Computed values

Q: What does HSE06 hybrid DFT give for Al₂MnTe₄ [I-4]?
A: The computed band gap is 2.54 eV.

Task: estimate the r²SCAN+rVV10 result for In₃SbTe₃ [R3m].
Answer: computed band gap 0.85 eV

Q: What does HSE06 hybrid DFT give for lithium metaborate [P4₁2₁2]?
A: The computed band gap is 9.64 eV.
In the lab, LiBO2 (P21/c) shows an optical gap of 7.56 eV (vacuum-UV transmission cutoff).

Task: estimate the HSE06 hybrid DFT result for CsSbO₅H₄ [I222].
Answer: computed band gap 4.99 eV

Q: What does HSE06 hybrid DFT give for PbNaCl₃ [R-3]?
A: The computed band gap is 4.47 eV.

Task: estimate the r2SCAN meta-GGA result for LaBeO₄B [P2₁/c].
Answer: computed band gap 5.57 eV

Task: estimate the GW (G0W0@r²SCAN) result for chalcopyrite CaGeN₂ (start: r²SCAN).
Answer: computed band gap 4.33 eV

Task: estimate the r²SCAN+rVV10 result for PbTlTe₂F₂ [P2₁/m].
Answer: computed band gap 0.00 eV

Task: estimate the HSE06 hybrid DFT result for ZnCdLi₂Sb₂ [P-4m2].
Answer: computed band gap 0.89 eV

Task: estimate the HSE06 hybrid DFT result for Bi₂TeS₂ [P3m1].
Answer: computed band gap 1.41 eV

Task: estimate the HSE06 hybrid DFT result for orthorhombic lithium borohydride.
Answer: computed band gap 8.18 eV

Q: What does HSE06 hybrid DFT give for Au₂XeSe [P4/nmm]?
A: The computed band gap is 1.20 eV.

Task: estimate the HSE06 hybrid DFT result for BiLi₆KO₆ [R-3m].
Answer: computed band gap 3.43 eV

Task: estimate the HSE06 hybrid DFT result for Li2CdGeO4 [I-42m].
Answer: computed band gap 3.93 eV

Q: What does DD-r²SCANH with spin-orbit coupling give for Ca₅Na₂I₁₂ [C2/m]?
A: The computed band gap is 5.75 eV.

Q: What does HSE06 hybrid DFT give for Cs₄Te [Pm-3m]?
A: The computed band gap is 0.00 eV.